DFT results

| Crystal | Symmetry | Case | experiment | Method | Remark | Result |
|---|---|---|---|---|---|---|
| M-YTaO₄ | - | - | - | r²SCAN | - | lowest zone-center optical phonon frequency (negative if imaginary) 114.5 cm⁻¹; orientationally averaged electronic relative permittivity ε_r,∞ 4.288; zero-frequency electronic refractive index (directional average) 2.071 |
| TiVN | P3m1 | - | - | r²SCAN | - | ρ(300 K) 37.6 micro-ohm cm |
| cubic Fe₇Ni | Im-3m, cubic | - | - | DFT-LDA | - | density of states within about 0.2 eV of the Fermi energy 1.329 states/eV per atom; degree of spin polarisation around E_F -7.83 %; maximum local spin moment 2.127 Bohr magnetons |
| rhombohedral CsRbPdH₂ | R3m, rhombohedral | - | - | N12 | - | harmonic mean of the directional hole effective masses 3.214 m0 |
| tetragonal PrRhSi | P4/nmm, tetragonal | - | - | PBEsol+DMFT | - | largest screened d-shell local moment in the paramagnetic phase 0.055 Bohr magnetons; maximum equal-time d-shell moment 1.204 Bohr magnetons; m*/m_band 1.024 |
| tetragonal CdIn₂SiN₄ | I-42m, tetragonal | - | - | PET-OMat-S (machine-learned potential) | - | lowest zone-center optical phonon frequency (negative if imaginary) 115.0 cm⁻¹ |
| cubic FeVF₆ | Fm-3m, cubic | in the unit cell of FeNbF₆ | - | PET-OMat-S (machine-learned potential) | - | lowest zone-center optical phonon frequency (negative if imaginary) 100.4 cm⁻¹ |
| rhombohedral Cd₅SSeTe₃ | R3m, rhombohedral | - | - | r²SCAN | without LO-TO splitting | highest-frequency Γ mode without LO–TO splitting 270 cm⁻¹ |
| orthorhombic BaFBr | Pnma, orthorhombic | - | BaFBr (P4/nmm): refractive index 1.724 (powder, at 589 nm, along c, grain immersion in white light) | GGA-PBEsol | - | lowest zone-center optical phonon frequency (negative if imaginary) 20.46 cm⁻¹; orientationally averaged electronic relative permittivity ε_r,∞ 2.796; zero-frequency electronic refractive index (directional average) 1.672 |
| ScSi2NbO8 | I-4m2 | - | - | GGA-PBEsol | - | lowest zone-center optical phonon frequency (negative if imaginary) 128.9 cm⁻¹; orientationally averaged electronic relative permittivity ε_r,∞ 4.703; directionally averaged lattice thermal conductivity κ_L at 300 K 14.79 W m⁻¹ K⁻¹; 300 K lattice thermal conductivity (LTC) transverse to the c axis 14.10 W m⁻¹ K⁻¹; c-axis phonon thermal conductivity κ_ph at T = 300 K 16.18 W m⁻¹ K⁻¹; mean κ_lat of the monoisotopic crystal at T = 300 K 14.82 W m⁻¹ K⁻¹ |
| tetragonal CaCuRuGe₂ | I-4m2, tetragonal | - | - | GGA-PBEsol | - | lowest zone-center optical phonon frequency (negative if imaginary) 120.3 cm⁻¹ |
| sulvanite-type Cu3VTe4 | P-43m | - | - | HSE | doubtful: it includes the strain energy of another functional's geometry | formation enthalpy -0.36 eV/atom |